DFT results

Cs2K3NaH4Cl2 (C2) was studied in HSE, where its computed energy band gap equals 3.36 eV.

Within sX-LDA, B3PAsSb (Imm2) is found to have a computed energy band gap of 0.88 eV.

Rh$_2$LiGe (Fm$\bar{3}$m) (keeping the LiCu$_2$Ge lattice) was studied in HSE, where its computed energy band gap equals 0.00 eV.

Within PBEsol+DMFT, Ti$_2$ZrSi$_6$ (C222) is found to have a computed energy band gap of 0.00 eV.

Within PBEsol+D3, Al$_2$Au$_2$Se$_3$S (P1) is found to have a computed energy band gap of 0.98 eV.

Ba4Ge3O10 (I4/mmm) (-1.5% uniaxial strain along [110]) was studied in r²SCAN, where its computed energy band gap equals 1.07 eV.

La$_4$N$_3$ (I4/mmm) was studied in r²SCAN+SOC, where its computed energy band gap equals 0.00 eV.

Within HSE, LaNi2P2 (I4/mmm) (at 2.5 GPa) is found to have a computed energy band gap of 0.00 eV. When LaNi2P2 (I4/mmm) at ambient pressure is measured, the band gap is 0 eV (metallic, no gap).

Within r²SCAN0, stannite SnHgCu$_2$Te$_4$ (+2.25% biaxial strain parallel to (001)) is found to have a computed energy band gap of 1.13 eV.

Cd3Hg2Zn3S8 (P3m1) (at 4.5 GPa) was studied in DFT-LDA, where its computed energy band gap equals 0.77 eV.

PbCs$_2$Cl$_2$At$_2$ (I4/mmm) (pressurized to 3 GPa) was studied in DFT-LDA, where its computed energy band gap equals 1.63 eV.

chalcopyrite-type zinc silicon diphosphide was studied in PBE0, where its computed energy band gap equals 2.65 eV. Measurements on ZnSiP2 (I-42d) find a band gap of 2.1 eV (chalcopyrite, earlier experiments on single crystals).

Within GGA-PBEsol, Nb$_4$N$_3$ (Cmmm) is found to have a computed energy band gap of 0.00 eV. Measurements on NbN0.75 (alloy) find a band gap of 0 eV (metallic, no gap).

ZnCdSSe (P3m1) was studied in HSE, where its computed energy band gap equals 1.89 eV. Experiment gives Cd0.5Zn0.5S0.5Se0.5 (wurtzite, P63mc) a band gap of 2.43 eV (film, 300 K, optical transmission).

K2TlInCl8 (I-4) was studied in TASK, where its computed energy band gap equals 3.60 eV.

Within PBEsol+SOC, V2S3Se (Pm) is found to have a computed energy band gap of 0.00 eV.

Al$_3$As$_2$Sb (P3m1) (pressurized to 1 GPa) was studied in r²SCAN, where its computed energy band gap equals 0.83 eV.

Within HSEsol, hcp hafnium metal (P6$_3$/mmc) (-0.5% biaxial strain parallel to (10$\bar{1}$0)) is found to have a computed energy band gap of 0.00 eV. Experimentally, unstrained Hf (P63/mmc) has a band gap of 0 eV (a metal, no gap).

Within SCAN, Si6CSn2Ge3 (C2) (remark: doubtful: the gap is so narrow that the bands may be crossed or inverted) is found to have a computed energy band gap of 0.10 eV.

PdIrTi$_6$ (I4/mmm) was studied in MS-B86bl, where its computed energy band gap equals 0.00 eV.

Within mBEEF, Cs2SnSb2 (Ibam) is found to have a computed energy band gap of 1.03 eV.

Within HSE, Al$_2$Ru$_7$ (P$\bar{3}$m1) (keeping the Fe$_7$Al$_2$ lattice) is found to have a computed energy band gap of 0.00 eV.

Within HSE06+D3(BJ), CdZnI3Br (P1) is found to have a computed energy band gap of 3.75 eV.

VMgO$_3$ (Cmcm) was studied in r²SCAN, where its computed energy band gap equals 1.81 eV.

Within HSE06+D3(BJ), Hg$_3$S$_2$Se (C2) is found to have a computed energy band gap of 1.68 eV.

Within HSE, GaIn$_2$AsSb$_2$ (P$\bar{4}$m2) (pressurized to 8 GPa) is found to have a computed energy band gap of 0.78 eV.

pyrite-type silicon(IV) oxide (Pa$\bar{3}$) (pressurized to 6 GPa) was studied in r²SCAN+D4, where its computed energy band gap equals 5.75 eV. In the lab, SiO2 (amorphous, fused silica) at ambient pressure shows a band gap of 8.9 eV.

Within PBEsol+DMFT, D019 Fe3Sn (P63/mmc) (-1% uniaxial strain along [1-100]) is found to have a computed energy band gap of 0.00 eV.

half-Heusler SnPtZr was studied in HSE, where its computed energy band gap equals 1.31 eV.

RhFeBaP$_2$ (I$\bar{4}$m2) (+0.5% uniaxial strain parallel to [001]) was studied in GGA-PBEsol, where its computed energy band gap equals 0.00 eV.

TaBSe (R$\bar{3}$m) was studied in HSE06+D3(BJ), where its computed energy band gap equals 0.00 eV.

SnCl$_3$ (R$\bar{3}$) was studied in HSE06+D3, where its computed energy band gap equals 3.99 eV.